DFT results

V6FeGa [Pm-3]
functional: r2SCAN
site-resolved magnetic moment (V): 0.29 μ_B
site-resolved magnetic moment (Fe): -1.78 μ_B

Ba3GeSe5 [Pnma]
functional: r2SCAN+rVV10
effective hole mass parallel to a: 0.46 m_e
c-axis hole effective mass: 2.3 m_e
hole mass along the b-axis: 4.8 m_e

Rh4PdGa3 [P4/mmm]
functional: r2SCAN
elastic stiffness C11: 319 GPa
elastic stiffness C12: 130 GPa
elastic stiffness C13: 186 GPa
elastic stiffness C33: 252 GPa
elastic stiffness C44: 107 GPa
elastic stiffness C66: 45.3 GPa

Sr3Zn2In [P4/mmm]
functional: r2SCAN
mean Bader atomic volume of strontium: 22.0 Å3
mean Bader atomic volume of zinc: 37.1 Å3
mean Bader atomic volume of indium: 44.0 Å3

BaAl4 [I4/mmm]
functional: r2SCAN
V/N: 24 Å^3/atom

RbSr2OsO5 [Immm]
functional: r2SCAN shifted to the HSE06 gap
refractive index at 589 nm for light polarized along a: 2.74
n (E ∥ b, λ = 589 nm): 2.10
c-axis refractive index at 589 nm: 2.17

brownmillerite Sr2ScGaO5
functional: r2SCAN shifted to the HSE06 gap
n(0): 1.85
ε_∞: 3.43
real refractive index (589 nm): 1.88
long-wavelength Δn: 0.027
589 nm birefringence: 0.028
constringence: 40

K2VO2(PO4) [P21/c]
functional: r2SCAN
bulk elastic modulus: 24 GPa

BaPdF5 [C2/c]
functional: r2SCAN
Ba 5p orbital occupancy per atom: 6.0
band center ε_5p − E_VBM of occupied Ba states: -10.49 eV
Pd 4d orbital occupancy per atom: 7.9
band center ε_4d − E_VBM of occupied Pd states: -2.86 eV
F 2p orbital occupancy per atom: 5.6
band center ε_2p − E_VBM of occupied F states: -3.58 eV

Rb7GdFe6O2(PO4)8 [P-1], gadolinium-155 Mössbauer spectra
functional: r2SCAN
Gd IS (vs. SmPd3 source): 0.54 mm/s
Gd quadrupole coupling constant: -2.83 mm/s
V_zz(Gd): -6.43 ×10²¹ V/m²
Gd quadrupolar asymmetry parameter η_Q: 0.96

Zr4CoCu3 [Pmm2]
functional: r2SCAN
maximum spin moment within an atomic sphere: 1.06 μ_B

K2Ag2ZrSe4 [C222]
functional: r2SCAN+rVV10
energy separation between the two highest valence bands: 0.35 eV

V3Br7Cl [P3m1]
functional: HSE06
calculated bandgap: 0.9 eV

VWB2 [Amm2]
functional: r2SCAN
intensity reflection coefficient at 450 nm: 49 %
intensity reflection coefficient at 550 nm: 53 %
intensity reflection coefficient at 633 nm: 55 %
intensity reflection coefficient at 650 nm: 55 %

La2Ni2GeSi [P4mm]
functional: r2SCAN
La 5d orbital occupancy per atom: 2.3
centre of gravity of the occupied La 5d states with respect to the Fermi energy: -2.22 eV
La 4f orbital occupancy per atom: 0.2
centre of gravity of the occupied La 4f states with respect to the Fermi energy: -1.96 eV
Ni 3d orbital occupancy per atom: 8.8
centre of gravity of the occupied Ni 3d states with respect to the Fermi energy: -2.08 eV

CrSnF4 [C2/c]
functional: r2SCAN+U
calculated bandgap: 1.6 eV

Ce3TiSb5 [P63/mcm]
functional: r2SCAN+rVV10
centre of gravity of the occupied Sb 5s states with respect to the Fermi energy: -9.34 eV
Sb 5p orbital occupancy per atom: 3.5
centre of gravity of the occupied Sb 5p states with respect to the Fermi energy: -2.61 eV

Ba3Cu4Al4 [I-43m]
functional: r2SCAN
remark: elastically unstable
elastic stiffness C11: 85.8 GPa
elastic stiffness C12: 26.8 GPa
elastic stiffness C44: -16.1 GPa

UCl3·6H2O [P2/c]
functional: r2SCAN+rVV10
elastic stiffness C44: 5.9 GPa
elastic stiffness C55: 8.8 GPa
elastic stiffness C66: 10.8 GPa
elastic stiffness C15: 4.1 GPa
elastic stiffness C25: 1.7 GPa
elastic stiffness C35: -1.6 GPa

TlSrTbBr6 [P-31c]
functional: HSE06
remark: 4f levels left out
calculated bandgap: 4.5 eV

Rb4Np3PuO12 [Fmmm]
functional: r2SCAN
magnitude of m_s(Pu) with SOC: 3.28 μ_B
total spin magnetization with SOC: 3.82 μB per formula unit

hexagonal close-packed Lu
functional: r2SCAN
elastic stiffness C11: 99.7 GPa
elastic stiffness C12: 33.7 GPa
elastic stiffness C13: 17.0 GPa
elastic stiffness C33: 103 GPa
elastic stiffness C44: 36.3 GPa
experimental value: C11 = 86.2 GPa (295 K, measured values compiled by Hearmon), C12 = 32 GPa (hcp, single crystal, 300 K), C13 = 28 GPa (single crystal, ultrasonic), C33 = 80.86 GPa (single crystal, ultrasonic), C44 = 26.79 GPa (hcp, single crystal, 300 K)

Ru2AlGe [P4/mmm]
functional: r2SCAN
D(E_F): 0.42 per eV per atom

K2AgSbS4 [Pnn2]
functional: r2SCAN+rVV10
bulk elastic modulus: 26 GPa